Benchmark for Cr5B3 (I4/mcm)

Lattice constant c. Calculations give 10.1 Å with vdW-DF2, 9.947 Å with PBE, 9.983 Å with rVV10, 9.926 Å with HSEsol, 9.862 Å with r²SCAN, 9.848 Å with MS2, 10.14 Å with LAK, 9.765 Å with LDA, 10.25 Å with HSE06, 9.847 Å with PBEsol, 10.06 Å with BLYP, 10.08 Å with PBE0, 9.992 Å with revPBE and 9.908 Å with optB86b-vdW. Experiment gives 10.079 Å (single crystal, 294 K, single-crystal X-ray diffraction).

Lattice thermal conductivity at 300 K. Calculations give 53 W/(m K) with r²SCAN. Experiment gives 15.8 W/(m K) (thermal conductivity, 293 K).

Band gap. Calculations give 0.00 eV with WC, 0.00 eV with optB88-vdW, 0.00 eV with LDA, 0.00 eV with r²SCAN, 0.00 eV with r2SCAN+rVV10, 0.00 eV with optB86b-vdW, 0.00 eV with HSE06, 0.00 eV with HISS, 0.00 eV with PW91, 0.00 eV with r2SCAN-L, 0.00 eV with PBEsol+DMFT, 0.00 eV with PBE, 0.00 eV with PBEsol and 0.00 eV with AM05. In the lab it is 0 eV (metallic, no gap).

Lattice constant a. Calculations give 5.385 Å with PBEsol, 5.409 Å with vdW-DF3-opt2, 5.601 Å with HSE06, 5.494 Å with B3LYP, 5.393 Å with HSE06+D3, 5.486 Å with r2SCAN0, 5.39 Å with r2SCAN+D3, 5.434 Å with r2SCANh, 5.441 Å with BEEF-vdW, 5.41 Å with r²SCAN, 5.434 Å with PBE, 5.405 Å with HSEsol, 5.344 Å with LDA and 5.429 Å with PBE0. Experiment gives 5.48 Å (D8_l (Cr5B3 type)).

Thermal expansion at 300 K. Calculations give 6 10⁻⁶/K with r²SCAN. Measurements give 13.7 10⁻⁶/K (300 to 1300 K).

Volume. Calculations give 9.02 Å³/atom with r²SCAN, 8.841 Å³/atom with HSE06, 9.05 Å³/atom with vdW-DF3-opt2, 9.28 Å³/atom with PBE0, 8.97 Å³/atom with SCAN, 9.18 Å³/atom with PBE, 8.92 Å³/atom with r2SCAN+D3, 9 Å³/atom with MS2, 8.97 Å³/atom with revTPSS, 9.08 Å³/atom with rev-vdW-DF2, 9.49 Å³/atom with r2SCAN0, 9.34 Å³/atom with RPBE, 8.71 Å³/atom with LDA and 9.06 Å³/atom with HSEsol. Experiment gives 9.18 Å³/atom (diffraction).

Formation energy. Calculations give -0.408 eV/atom with revPBE, 0.106 eV/atom with HSE06, -0.401 eV/atom with RPBE, -0.249 eV/atom with SCAN, -0.311 eV/atom with BLYP, -0.483 eV/atom with revPBE+D3, -0.423 eV/atom with PBE, -0.279 eV/atom with r²SCAN, 0.039 eV/atom with HSE06+D3, -0.468 eV/atom with PBEsol, -0.464 eV/atom with LDA, -0.026 eV/atom with r2SCANh, -0.401 eV/atom with BEEF-vdW, with its ensemble's spread and 0.143 eV/atom with PBE0. Measurements give -248.9 kJ/mol, or -0.3225 eV/atom (formation enthalpy, tetragonal, 298 K).